- LiGdSi (space group P-62m): PBE largest site-resolved magnetic moment 6.99 μB, μ0M 0.00 T, magnitude of the spin polarisation P at the Fermi energy 0.0 %, energy of the lowest non-ferromagnetic order relative to the ferromagnetic state -3 meV per magnetic atom
- EuSnF7 (space group P2_1): r²SCAN largest site-resolved magnetic moment 5.86 μB, μ0M 0.50 T, energy of the lowest non-ferromagnetic order relative to the ferromagnetic state 0.0 meV per magnetic atom
- Eu3GeS4Br2 (space group R3): r²SCAN+rVV10 largest site-resolved magnetic moment 6.84 μB, μ0M 0.86 T, energy of the lowest non-ferromagnetic order relative to the ferromagnetic state 3 meV per magnetic atom
- K4GaCr2F12 (space group I4_1md): r²SCAN+U largest site-resolved magnetic moment 3.09 μB, μ0M 0.00 T, energy of the lowest non-ferromagnetic order relative to the ferromagnetic state -6.8 meV per magnetic atom
- CsV4Sb12 (space group Im-3): r²SCAN largest site-resolved magnetic moment 2.25 μB, μ0M 0.00 T, magnitude of the spin polarisation P at the Fermi energy 0.0 %, energy of the lowest non-ferromagnetic order relative to the ferromagnetic state -5 meV per magnetic atom
- Cr2MoN4 (space group Fd-3m): r²SCAN largest site-resolved magnetic moment 2.31 μB, μ0M 0.00 T, energy of the lowest non-ferromagnetic order relative to the ferromagnetic state -138.8 meV per magnetic atom
- MgNiO2 (space group C2/m): r²SCAN largest site-resolved magnetic moment 1.60 μB, μ0M 0.21 T, energy of the lowest non-ferromagnetic order relative to the ferromagnetic state -129.3 meV per magnetic atom
- V2Ni21B6 (space group Fm-3m): r²SCAN (remark: the magnetic order is undecided) largest site-resolved magnetic moment 0.63 μB, μ0M 0.03 T, magnitude of the spin polarisation P at the Fermi energy 14 %
- NaMn2O4 (space group Pm): r²SCAN+U largest site-resolved magnetic moment 3.16 μB, μ0M 0.00 T, energy of the lowest non-ferromagnetic order relative to the ferromagnetic state -14 meV per magnetic atom
- SrU2S4 (space group I-42d): PBE largest site-resolved magnetic moment 2.42 μB, μ0M 0.46 T, magnitude of the spin polarisation P at the Fermi energy 100 %, energy of the lowest non-ferromagnetic order relative to the ferromagnetic state 96 meV per magnetic atom
- KMn(CO3)2 (space group P-1): r²SCAN+U largest site-resolved magnetic moment 3.42 μB, μ0M 0.00 T, energy of the lowest non-ferromagnetic order relative to the ferromagnetic state -9 meV per magnetic atom
- MnPtSi (space group Pnma): r²SCAN largest site-resolved magnetic moment 3.69 μB, μ0M 0.94 T, magnitude of the spin polarisation P at the Fermi energy 0.0 % [experimental value: saturation moment per atom 0.9667 μB (powder, in a saturating field, 1.8 K, SQUID magnetometry)]
- MnFeCoPt (space group F-43m): r²SCAN largest site-resolved magnetic moment 3.83 μB, μ0M 2.10 T, magnitude of the spin polarisation P at the Fermi energy 41 %, energy of the lowest non-ferromagnetic order relative to the ferromagnetic state 118 meV per magnetic atom
- Na3ZrF6 (space group C2/m): r²SCAN largest site-resolved magnetic moment 0.34 μB, μ0M 0.00 T, energy of the lowest non-ferromagnetic order relative to the ferromagnetic state -8 meV per magnetic atom
- Ba2CoPtO6 (space group Amm2): r²SCAN+U (remark: the magnetic order is undecided) largest site-resolved magnetic moment 2.91 μB, μ0M 0.42 T, magnitude of the spin polarisation P at the Fermi energy 86 %, energy of the lowest non-ferromagnetic order relative to the ferromagnetic state 1 meV per magnetic atom
- Ca2MnOsO6 (space group P2_1/c): r²SCAN+U largest site-resolved magnetic moment 3.38 μB, μ0M 0.00 T, energy of the lowest non-ferromagnetic order relative to the ferromagnetic state -78 meV per magnetic atom
- Na2NiMn4Cl13 (space group P-1): r²SCAN+U (remark: the magnetic order is undecided) largest site-resolved magnetic moment 4.48 μB, μ0M 0.41 T, energy of the lowest non-ferromagnetic order relative to the ferromagnetic state -2 meV per magnetic atom
- Lu2USc2Pt5 (space group Cmcm): r²SCAN largest site-resolved magnetic moment 2.01 μB, μ0M 0.00 T, magnitude of the spin polarisation P at the Fermi energy 0.0 %, energy of the lowest non-ferromagnetic order relative to the ferromagnetic state -6 meV per magnetic atom
- MnTiI2Cl2 (space group C2/c): r²SCAN+U+rVV10 (remark: the magnetic order is undecided) largest site-resolved magnetic moment 4.48 μB, μ0M 0.00 T
- LiEuF3 (space group R-3c): r²SCAN+rVV10 largest site-resolved magnetic moment 6.78 μB, μ0M 1.46 T, energy of the lowest non-ferromagnetic order relative to the ferromagnetic state 4 meV per magnetic atom
- Mn3Rh5Sb2 (space group R-3m): r²SCAN largest site-resolved magnetic moment 4.04 μB, μ0M 1.22 T, magnitude of the spin polarisation P at the Fermi energy 35 %, energy of the lowest non-ferromagnetic order relative to the ferromagnetic state 22 meV per magnetic atom
- OsReO6 (space group Fm-3m): r²SCAN largest site-resolved magnetic moment 0.42 μB, μ0M 0.00 T, magnitude of the spin polarisation P at the Fermi energy 0.0 %, energy of the lowest non-ferromagnetic order relative to the ferromagnetic state -18 meV per magnetic atom
- cobalt metavanadate (space group C2): r²SCAN largest site-resolved magnetic moment 2.38 μB, μ0M 0.00 T, energy of the lowest non-ferromagnetic order relative to the ferromagnetic state -1 meV per magnetic atom [experimental value: CoV2O6 (C2/m): ordered moment 4.77 μB (for Co, including a large orbital part, at 4 K, by neutron diffraction, on a powder); CoV2O6 (P-1): saturation moment per atom 0.3556 μB (single crystal, in a saturating field, magnetisation)]
- NaMnP (space group Pnma): r²SCAN+rVV10 largest site-resolved magnetic moment 3.89 μB, μ0M 0.00 T, energy of the lowest non-ferromagnetic order relative to the ferromagnetic state -388 meV per magnetic atom [experimental value: NaMnP (P4/nmm): ordered moment 3.63 μB (powder, for Mn, 15 K, neutron diffraction)]